Computed values

crystal	symmetry	system	method	remark	result	lab value
Ag2CdGeS4	I-4	-	r²SCAN+rVV10	-	formation energy per atom -0.4 eV per atom	-
D03 WTa3	Fm-3m	single vanadium impurity atom	DFT-r2SCAN	-	solution enthalpy ΔH_sol of vanadium -0.08 eV; enthalpy of dissolution per V atom at saturation 0.19 eV; misfit volume of V -3.0 Å3	-
Zn4MgO5	Cmc21	-	DFT-r2SCAN	-	shear elastic modulus 44 GPa; Young's modulus 119 GPa	-
Cu2FeGeSe4	I-42m	(111) surface	DFT-r2SCAN	may be polar	γ_surf 0.5 J/m^2	-
Ga2SbSe	I41/amd	-	r²SCAN+rVV10	-	net magnetic moment μ 0.0 μB per atom	-
Zr3MgN	Pmn21	-	DFT-r2SCAN	-	elongation of the crystal's equilibrium form 1.02; equilibrium morphology flatness 1.149; area fraction of the dominant facet family in the Wulff shape 36 %; weighted surface energy of the Wulff shape 1.55 J/m^2; formation energy ΔEf for a 5 nm crystallite -0.453 eV per atom; Wulff crystal sphericity 0.94	-
SnHgAg2Te2Se2	C2	-	DFT-HSE06	-	theoretical bandgap 0.5 eV	-
Cu3V2Sb4(11-20) surface	P63/mmc	-	DFT-r2SCAN	-	γ_surf 0.8 J/m^2	-
tetragonal silver thiogallate(211) surface	-	-	DFT-PBEsol	-	γ_surf 0.5 J/m^2	-
CuSr2O2Cl	R-3m	-	DD-r²SCANH with spin-orbit coupling	-	excess of the smallest direct bandgap over the fundamental bandgap at the DD-r2SCANH level 0.07 eV	-
AgSrSb	P63/mmc	-	DFT-r2SCAN	-	D_calc 6.14 g/cc; signed distance to the hull of all other phases (positive above) -98 meV/atom; cohesion energy 3.28 eV per atom	-
Bi4Te3Se3	Cm	-	r²SCAN+rVV10	-	D_calc 7.53 g/cc; signed distance to the hull of all other phases (positive above) 1 meV/atom; cohesion energy 2.95 eV per atom	-
CaB2C6	Cmmm	-	r²SCAN+rVV10	-	average volume per atom 11 Å^3/atom	-
TaMgNdSrO6	Pc	-	DFT-r2SCAN	-	static relative permittivity εr screening a point charge 20.1	-
Sn2Th	Cmcm	-	the RPA on the volume (on r²SCAN's orbitals)	-	V0 (RPA) 27.61 Å^3/atom	volume = 27.79 Å³/atom (diffraction)
In2SnBr6	R3	-	DFT-HSE06	-	theoretical bandgap 2.7 eV	-
SnK3Te3	P21/c	-	r²SCAN+rVV10	-	shear elastic modulus 9 GPa; Young's modulus 23 GPa	-
WTe3O12	P-1	(110) surface	the study of adsorption in HSE06+D4 (starting from r²SCAN's structures)	-	ΔE_H* (HSE06+D4) -2.42 eV	-
V4Sr4O11	Pm	-	r²SCAN+U	-	maximum magnetic moment on an individual atom 1.34 μB; volume magnetization μ0M 0.30 T; magnetic energy difference ΔE = E_other − EFM (lowest-energy other order) 1 meV per magnetic atom	-
TaNaN2	R-3m	-	r²SCAN+rVV10	-	formation energy per atom -1.2 eV per atom	-
CeNBr	P4/nmm	-	HSE06+D3	-	formation energy per atom -1.8 eV per atom	-
HfCaSb2(10-14) surface	R-3m	-	the study of adsorption in HSE06 (starting from r²SCAN's structures)	-	energy of hydrogen adsorption with the Heyd–Scuseria–Ernzerhof (HSE06) functional 0.53 eV; energy of sulfur adsorption with the Heyd–Scuseria–Ernzerhof (HSE06) functional -0.70 eV; ΔΔE_ads(H − S) from HSE06 hybrid DFT 1.23 eV	-
Zn16Y2Li	R3m	-	r²SCAN+rVV10	-	net magnetic moment μ 0.0 μB per atom	-
SnCu2Tl2Te4	Ibam	-	DFT-HSE06	-	theoretical bandgap 0.0 eV	-